CuSn4 (No. 68)
functional: PET-MAD-S 1.6 (machine-learned potential)
remark: doubtful
cell volume per atom: 24.9 Å^3/atom

Pt3Rh (No. 221), 6 GPa
functional: DFT-r2SCAN
cell volume per atom: 14.6 Å^3/atom

YPdZnGe2 (I-4m2)
functional: DFT (LDA)
cell volume per atom: 17.1 Å^3/atom

CaRhO6I (No. 149)
functional: DFT-r2SCAN
cell volume per atom: 12.9 Å^3/atom

NdCu2Ge2 (No. 139)
functional: DFT-r2SCAN
cell volume per atom: 17.5 Å^3/atom

Fe2PtPd (No. 123)
functional: SevenNet-0 (machine-learned potential)
cell volume per atom: 13.9 Å^3/atom

Li2AgBiBr6 (No. 146), ε_biax = +2% in the (0001) plane
functional: MACE-MPA-0 (machine-learned potential)
cell volume per atom: 29.7 Å^3/atom

ordered RaZr0.5Ti0.5O3 (No. 225)
functional: DFT-r2SCAN
cell volume per atom: 14.2 Å^3/atom

ordered Mg0.5Cd0.5Cu (No. 225)
functional: DFT (LDA)
cell volume per atom: 14.4 Å^3/atom

ordered Mg0.25Zn0.75S (No. 6)
functional: MACE-MPA-0 (machine-learned potential)
cell volume per atom: 21.0 Å^3/atom

PbS (P21/m), at 1.5 GPa
functional: DFT-r2SCAN
cell volume per atom: 28.6 Å^3/atom
experiment: PbS (Fm-3m) at ambient pressure: volume 25.98 Å³/atom (200 K, diffraction)

CsSbI6 (No. 166)
functional: PBEsol+D3(BJ)
cell volume per atom: 39.6 Å^3/atom

InGa3AsN3 (Pm)
functional: DFT-r2SCAN
cell volume per atom: 14.8 Å^3/atom

cristobalite-type germania (No. 92)
functional: DFT (LDA)
cell volume per atom: 13.7 Å^3/atom
experiment: GeO2 (P42/mnm): volume 9.21 Å³/atom (diffraction)

Zr2Si (dizirconium silicide) (No. 140), ε_biax = -0.8% in the (001) plane
functional: DFT-r2SCAN
cell volume per atom: 19.2 Å^3/atom
experiment: unstrained Zr2Si (I4/mcm): volume 19.39 Å³/atom (diffraction)

ordered In0.5Al0.5N (No. 166)
functional: r²SCAN-L
cell volume per atom: 10.5 Å^3/atom

YFe2Ga2C (P4/mmm)
functional: rMS-RPBEl
cell volume per atom: 13.6 Å^3/atom

Au (Fm-3m), -1.5% uniaxial strain along [001]
functional: r²SCAN+SOC
remark: doubtful: the k-mesh, or the interpolation on it, may be too coarse
cell volume per atom: 17.4 Å^3/atom
experiment: unstrained Au (Fm-3m): volume 16.88 Å³/atom (293 K, diffraction)

Ca4MnFeN4 (No. 8)
functional: MACE-MPA-0 (machine-learned potential)
remark: not the ground state
cell volume per atom: 15.4 Å^3/atom

Sc3Pd2Ag (No. 123)
functional: SG4
cell volume per atom: 18.2 Å^3/atom

ordered CdS0.25Se0.75 (No. 160), ε_biax = -1% in the (0001) plane
functional: DFT-HSE06
cell volume per atom: 27.8 Å^3/atom

RuGa2 (No. 70)
functional: revPBE0
cell volume per atom: 14.1 Å^3/atom

Rb2GeF4Br2 (No. 139)
functional: DFT-r2SCAN
cell volume per atom: 25.0 Å^3/atom

HfPtSi (No. 216), 5 GPa
functional: DFT-PBEsol
cell volume per atom: 17.8 Å^3/atom
experiment: HfPtSi (Pnma) at ambient pressure: volume 15.91 Å³/atom (diffraction)